Computed values

PdSi [#198], Sn substitutional on Si (Sn_Si), 1 out of 16 by optB88-vdW → average DOS within approximately ±0.4 eV of the Fermi level 0.362 states/eV per atom
SrFeO2 [#123] by PBE → average DOS within approximately ±0.4 eV of the Fermi level 0.447 states/eV per atom, near-EF spin polarization -65.24 %, largest local magnetic moment (spin contribution) 2.890 μB [measured: ordered moment = 3.6 μB (for Fe, 10 K, neutron powder diffraction)]
MAX-phase Ti2AlN, W substitutional on Ti (W_Ti), 1 out of 16 by PBEsol → average DOS within approximately ±0.4 eV of the Fermi level 0.428 states/eV per atom
PdPtSn8 [#21] by PBEsol → average DOS within approximately ±0.4 eV of the Fermi level 0.374 states/eV per atom, polycrystalline shear modulus in the Voigt-Reuss-Hill approximation 31.03 GPa, VRH Young's modulus 81.27 GPa, highest Γ-point phonon frequency of the simulation cell 164.6 1/cm, alloy formation enthalpy from the Ccce parent compounds PtSn4 and PdSn4 1.816 meV/atom, ν_VRH 0.310